First-principles data

| crystal | symmetry | theory | result | measured |
|---|---|---|---|---|
| Bi₂I₄O₁₃ | #19 | rev-vdW-DF2 | enthalpy of formation -0.70 eV/atom | - |
| orthorhombic Mo₂C | - | r2SCAN-L | enthalpy of formation -0.12 eV/atom | formation enthalpy = -52.3 kJ/mol (orthorhombic, 298 K) |
| alpha-CdSO4 | Pmn21 | PBE | lattice parameter a 6.567 Å; cell parameter along the b axis 4.869 Å; unit-cell parameter c 4.897 Å | a = 6.558, b = 4.698, c = 4.719 Å (diffraction, on the paper's own axes) |
| Pd₂Al | #62 | BLYP | lattice parameter a 5.712 Å; cell parameter along the b axis 4.113 Å; unit-cell parameter c 7.945 Å | - |
| fluorite-type SrCl₂ | #225 | r2SCAN+rVV10 | bulk modulus 40 GPa | bulk modulus = 36.81 GPa (fluorite, single crystal, 298 K, adiabatic, Hill average from single-crystal elastic constants, Brillouin scattering) |
| 1T-SnSe₂ | - | HSE06 | theoretical energy band gap 1.45 eV | band gap = 1.0 eV (CdI2 type (C6), indirect) |
| Cd4As2Br3 | Pa-3 | PBEsol | volume 27.9 Å³/atom | volume = 27.95 Å³/atom (150 K, diffraction) |
| wolframite-type MgWO₄ | #13 | PBE+D3 | volume 11.1 Å³/atom | volume = 10.98 Å³/atom (diffraction) |